Simulation summary

Calculations on monoclinic ordered AgTe0.5S0.5 in #14 with PBE yield a ΔE_f of -0.01 eV/atom. Experiment gives AgBiO3 (R-3) a volume of 14.81 Å³/atom (diffraction). Calculations on cubic silver bismuth oxide (AgBiO3) in #204 with r²SCAN yield a mean atomic volume of 14.1 Å³/atom.